PBE gives a sheet of SnSb2S2Te2 (remark: doubtful) an ionization energy of 4.52 eV. PBE gives rhombohedral ordered Mg0.625Zn0.375S (No. 160) (5 GPa) a change in volume of -5.575 %. r2SCAN gives orthorhombic Sr2HfTiO6 (No. 25) (remark: doubtful) a hole mass (harmonic mean over directions) of 1.278 m_e. LDA gives monoclinic Ge2SiN4 (No. 6) a theoretical band gap of 3.15 eV. PBEsol predicts that monoclinic CuAlW2O8 (No. 15) has a lattice constant a of 9.070 Å, a lattice constant b of 11.22 Å, a lattice constant c of 4.900 Å, a density of 7.810 g/cm³, a mean distance to the nearest neighbour of 1.874 Å and a β of the conventional cell of 90.32 °. SevenNet-l3i5 (machine-learned potential) predicts that rhombohedral LaGa3B4O12 (No. 155) has a volume of 10.2 Å³/atom. PET-OMat-S (machine-learned potential) predicts that trigonal In2GaP3 (No. 156) (at the lattice parameters of In2GaAs3) has an elastic constant C44 of 28.56 GPa, a Poisson's ratio (Hill average) of 0.141, a longitudinal speed of sound in a polycrystal of 4.348 km/s, a transverse speed of sound in a polycrystal of 2.810 km/s and an elastic Debye temperature of 303.3 K. PET-OMat-S (machine-learned potential) predicts that tetragonal Co2PtNi9 (No. 123) has a formation energy of -0.01 eV/atom. rev-vdW-DF2 gives orthorhombic FeSe (iron monoselenide) (No. 67) a longest distance from Se to its first shell of neighbours of 2.331 Å. r2SCAN gives rhombohedral GaAlNP (No. 160) a formation energy of -0.51 eV/atom. rev-vdW-DF2 predicts that 1T-tantalum(IV) selenide (remark: doubtful: it includes the strain energy of another functional's geometry) has an energy relative to the trigonal prismatic (2H) structure of 13.33 meV/atom. rev-vdW-DF2 gives monoclinic MnPS3 (manganese thiophosphate) (No. 12) (+1.5% [010] uniaxial strain) a net magnetic moment of 0.00 μB/atom. PBE gives tetragonal ordered W0.5Mo0.5O3 (No. 99) (-0.8% [100] uniaxial strain) a lowest optical phonon at the zone centre (negative if imaginary) of -357.5 cm⁻¹. MACE-MPA-0 (machine-learned potential) predicts that orthorhombic Ta2NbC3 (No. 71) has a shear modulus (Hill average) of 206.1 GPa, a Young's modulus (Hill average) of 521.0 GPa, a Poisson's ratio (Hill average) of 0.264, a longitudinal speed of sound in a polycrystal of 7.307 km/s, a transverse speed of sound in a polycrystal of 4.136 km/s and an elastic Debye temperature of 610.6 K. HSE06 predicts that 1T-titanium disulphide (ε_biax = +1% in the (0001) plane) has a theoretical band gap of 0.68 eV. As measured, TiS2 (P-3m1) has a band gap of 0.3 eV (give or take 0.1, an indirect gap, at an unstated temperature, by angle-resolved photoemission, on a nearly stoichiometric sample). rev-vdW-DF2 gives tetragonal KNaPbN2 (No. 115) (+0.75% [110] uniaxial strain) (remark: doubtful) a density of states within about 0.2 eV of the Fermi level of 0.175 states/eV per atom.